DFT results

ordered InSe0.625S0.375 (space group P3m1, #156), +2.25% shear strain between [1-100] and [11-20] by PBE+D3(BJ) => mean distance to the nearest neighbour 2.604 Å, shortest distance from Se to its first shell of neighbours 2.637 Å, longest distance from Se to its first shell of neighbours 2.647 Å
CsCl-type silver bromide by DFT-PBEsol => energy relative to the rocksalt structure 180.7 meV/atom
Pt4HfSi3 (space group Pm) by DFT-PBEsol => density 13.51 g/cm³, mean distance to the nearest neighbour 2.421 Å, lattice constant a 5.555 Å, lattice constant b 3.851 Å, lattice constant c 6.020 Å, β of the conventional cell 95.33 °
CaZn3O4 (space group I-42m), +0.5% uniaxial strain along [100] by PET-OMat-S+D3(BJ) (machine-learned potential) => volume 13.2 Å³/atom
CrMoO6 (space group P2_1/m, #11), -2.25% biaxial strain in the (001) plane, other dimensions held by AM05 => mean electron mass 1.24 m_e
ordered Ba0.5Sr0.5RuO3 (space group P4/mmm, #123), -4.5% biaxial strain in the (001) plane by DFT (LDA) => density of states within about 0.2 eV of the Fermi level 0.707 states/eV per atom
InIO3 (space group P6_3, #173) by DFT-PBEsol => energy of formation -0.51 eV/atom
TiSnWSe6 (space group Cm) by PBE+D3(BJ) => volume 21.9 Å³/atom
RbYHf2O6 (space group P4/mmm) by MACE-MPA-0 (machine-learned potential) => volume 13.9 Å³/atom
CaZnSn2O6 (space group R3, #146) by rigid-ion Morse (force field) => bulk modulus 130 GPa
calcium diazenide (space group I4/mmm, #139) by DFT-PBEsol => density of states within about 0.2 eV of the Fermi level 0.429 states/eV per atom, mean Fermi velocity 5.668 10⁵ m/s
Fe4Co3Ni (space group Im-3m, #229), +1% uniaxial strain along [111] by DFT-PBE => volume 11.5 Å³/atom
NiCu (space group P4/nmm, #129) by DFT-PBEsol => volume 10.8 Å³/atom
CaCdI4 (space group C2/m, #12) by DFT-r2SCAN (remark: doubtful: it includes the strain energy of another functional's geometry) => energy of formation -1.43 eV/atom
α-quartz silica (space group P3_121, #152), +2% uniaxial strain along [0001], other dimensions held by DFT-PBEsol => calculated smallest direct gap 5.939 eV; vs lab value: unstrained SiO2 (P42/mnm): optical gap = 8.75 eV (single crystal, 290 K, optical absorption threshold)
TlGeN2 (space group P6_3/mmc, #194) by DFT-PBEsol => density of states within about 0.2 eV of the Fermi level 0.330 states/eV per atom